Calculated properties

Task: estimate the DFT-PBEsol result for wurtzite SiGe (space group P63mc).
Answer: bulk elastic modulus 82 GPa

Task: estimate the SevenNet-0 (machine-learned potential) result for Cr2Tl (space group I4/mmm).
Answer: bulk elastic modulus 112 GPa

Task: estimate the MACE-MPA-0 (machine-learned potential) result for rhombohedral ordered CuSn₀.₅Ge₀.₅O₃ (space group R3).
Answer: bulk elastic modulus 176 GPa

Q: What does EAM (force field) give for trigonal Ni₅Co₆Cu (space group P3m1)?
A: The bulk elastic modulus is 166 GPa.

Q: What does PET-OMat-S (machine-learned potential) give for orthorhombic Cu₃Co (space group Pmmm)?
A: The bulk elastic modulus is 154 GPa.

Task: estimate the PET-OMat-S (machine-learned potential) result for monoclinic TaHfN (space group Pm).
Answer: bulk elastic modulus 223 GPa

Q: What does SevenNet-0 (machine-learned potential) give for cubic Pb₄C₃Ge (space group P4̄3m)?
A: The bulk elastic modulus is 69 GPa.

Q: What does DFT-PBE give for tetragonal ZrGeO₄ (zirconium germanate) (space group I4̄m2)?
A: The bulk elastic modulus is 160 GPa.
As measured, ZrGeO4 (I41/a) has a bulk modulus of 238 GPa (high-pressure angle-dispersive powder X-ray diffraction).